Ba2ZrSnO6 in Fm-3m, neutral antisite zirconium on the tin sublattice, 40-atom simulation cell
functional: rev-vdW-DF2
calculated widest gap in the density of states around E_F: 3.965 eV
calculated HOMO-LUMO gap: 3.965 eV
experimental value: undoped BaZr0.5Sn0.5O3 (alloy, Pm-3m): band gap = 4.2 eV (UV-vis diffuse reflectance at room temperature)

Mg2PN3 in Cmc21, Na substituting for Mg, 1 in 16
functional: HSE
remark: doubtful: a missing or small moment may come from starting with too little spin, or none
calculated widest gap in the density of states around E_F: 4.868 eV
calculated HOMO-LUMO gap: 0.000 eV
experimental value: undoped Mg2PN3 (Cmc21): band gap = 5.0 eV (powder, diffuse reflectance)

Cd8S3Se3Te2 in Pm, neutral sulfur-site vacancy (site 1 of 2), 32-atom simulation cell
functional: DFT-LDA
calculated widest gap in the density of states around E_F: 0.871 eV
calculated HOMO-LUMO gap: 0.871 eV

Ga3Al3P4Sb2 in Cm, In substituting for Al (site 1 of 3), 1 in 9
functional: SOGGA11-X
calculated widest gap in the density of states around E_F: 3.010 eV
calculated HOMO-LUMO gap: 3.010 eV

SrAsH in P21/m, selenium atom occupying an arsenic lattice site, 1 in every 16 substituted
functional: BEEF-vdW
calculated widest gap in the density of states around E_F: 0.677 eV
calculated HOMO-LUMO gap: 0.000 eV

Cs3YF6 in P-1
functional: HSE
calculated widest gap in the density of states around E_F: 8.056 eV
calculated HOMO-LUMO gap: 8.056 eV

SrO2 in Cmcm
functional: mBEEF
calculated widest gap in the density of states around E_F: 3.055 eV
calculated HOMO-LUMO gap: 3.055 eV

cubic barium metastannate in Pm-3m, silicon atom occupying a tin lattice site, 1 in every 8 substituted
functional: DFT-LDA
calculated widest gap in the density of states around E_F: 0.250 eV
calculated HOMO-LUMO gap: 0.250 eV
experimental value: undoped BaSnO3 (perovskite, Pm-3m): band gap = 3.0 eV (approximate)